[HSE06] Fe2Co2Pd5Au3 (Cm): calculated band gap = 0.00 eV
[HSE06] orthorhombic gallium tantalate (P2₁2₁2): calculated band gap = 4.43 eV; vs experimental value: GaTaO4 (P2/c): band gap = 4.61 eV (powder, diffuse reflectance)
[HSE06] tetragonal ZrCs₂ClBr₅ (I4mm): calculated band gap = 4.02 eV
[BLYP+D3] monoclinic ordered K₁.₅Rb₁.₅H₂F (C2): calculated band gap = 3.63 eV
[PBEsol] triclinic HgPb₃Te₄ (P1) (remark: doubtful: the gap is so narrow that the bands may be crossed or inverted): calculated band gap = 0.11 eV
[HSE06] anti-ThCr2Si2-type BiDy₂O₂, pressure: 10 GPa: calculated band gap = 0.00 eV; vs experimental value: BiDy2O2 (ThCr2Si2 type, I4/mmm) at ambient pressure: band gap = 0 eV (a metal, no gap)
[r²SCANh] Li2HPS4 (P1), -2% uniaxial strain along [100]: calculated band gap = 3.57 eV
[BEEF-vdW] monoclinic Rb₂GeCl₄ (C2/m): calculated band gap = 2.89 eV
[HSE06] zincite (zinc oxide): calculated band gap = 2.47 eV; vs experimental value: band gap = 3.3 eV (hexagonal)
[GAM] TiNiB (P-3m1), on the lattice of TiAuB: calculated band gap = 0.00 eV
[HSE06] trigonal SnIn₆Sr₂ (P3̄m1): calculated band gap = 0.00 eV
[WC] trigonal AlRuKH₆ (P312): calculated band gap = 2.01 eV
[PBEsol] PbHfS3 (R-3): calculated band gap = 1.08 eV
[BLYP+D3(BJ)] monoclinic PNO₂F₆ (C2/m), -2% biaxial strain parallel to (001): calculated band gap = 2.95 eV
[PBEsol+DMFT] CaNiO3 (P63mc): calculated band gap = 2.02 eV
[DD-RSH-CAM] Mg2CuScS4 (Amm2): calculated band gap = 2.38 eV